Simulation summary

Compound & Symmetry & Case & Method & Remark & Volume [Å³ per atom] & experimental value \\
\hline
CsHgAs3O6 & R3 & - & DFT-PBEsol & - & 20.0 & - \\
B2NP & R3m & - & RPBE & - & 8.9 & - \\
Hf$_4$Zr$_3$C$_3$N$_4$ & #107 & uniaxially strained by -2% along [100] & PET-MAD-S 1.6 (machine-learned potential) & - & 12.1 & - \\
MgZnCr$_2$O$_8$ & #3 & - & PET-OMat-S (machine-learned potential) & - & 10.4 & - \\
GeBi$_2$Te$_4$ & #166 & - & GFN1-xTB (tight binding) & doubtful: it relaxed to a cell whose proportions differ from the given one's by over 8% & 27.2 & volume = 29.61 Å³/atom (diffraction) \\
In3PAsSb & Cm & -2.4% biaxial strain in the (001) plane & DFT-PBE & - & 29.8 & - \\
lead tetrafluoride & #139 & - & PBE+D3(BJ) & - & 15.4 & volume = 14.48 Å³/atom (diffraction) \\
NiZnSn$_2$ & #164 & at a pressure of 7.5 GPa & DFT (LDA) & - & 16.9 & - \\
FeCo$_2$Ni & #123 & - & PET-OMat-S (machine-learned potential) & - & 11.0 & - \\
TeP$_2$ & #194 & - & SCAN & - & 25.4 & - \\
TaNb$_2$AsP$_2$ & #8 & uniaxially strained by -1% along [100] & DFT-PBE & - & 16.4 & - \\
ZrMoCSn & #25 & - & DFT-PBE & - & 19.8 & - \\
VFePt$_3$Ni$_3$ & #115 & - & DFT-PBE & - & 13.2 & - \\
Pt2Pd3RuSi3 & Pm & - & DFT-PBEsol & - & 14.1 & - \\
GaAlN$_2$ & #156 & (0001) plane strained biaxially by -0.8% & DFT-r2SCAN & - & 11.0 & - \\
TiGeSiN$_4$ & #6 & - & DFT-PBEsol & - & 12.2 & - \\
w-boron nitride & - & uniaxially strained by +1.5% along [0001] & MACE-MPA-0 (machine-learned potential) & - & 5.9 & unstrained BN (F-43m): volume = 5.91 Å³/atom (diffraction) \\
ZnMn$_2$Se$_4$ & #227 & - & DFT-PBE & - & 21.8 & - \\
InGa$_3$As$_2$Sb$_2$ & #156 & (0001) plane strained biaxially by +1.6% & AM05 & - & 28.3 & - \\
KLaZr2O6 & Pmma & - & CHGNet 0.3.0 (machine-learned potential) & - & 14.4 & - \\
HfZr$_2$GeO$_8$ & #8 & - & DFT-PBE & - & 13.6 & - \\
Zr$_2$Ag & #139 & - & MEAM (force field) & - & 21.2 & volume = 21.08 Å³/atom (diffraction) \\
gold & - & - & r2SCAN+rVV10 & - & 17.4 & volume = 16.88 Å³/atom (293 K, diffraction) \\
mohite (dicopper tin trisulfide) & - & (001) plane strained biaxially by -1.2% & DFT-PBE & - & 20.3 & unstrained Cu2SnS3 (Cc): volume = 20.06 Å³/atom (293 K, diffraction) \\